How well do first-principles methods describe CsTlF3 (Fm-3m)?

Lattice constant a. Calculations give 9.325 Å with LDA, 9.568 Å with r2SCAN and 9.735 Å with PBE. Experiment gives 9.545 Å (synchrotron powder XRD).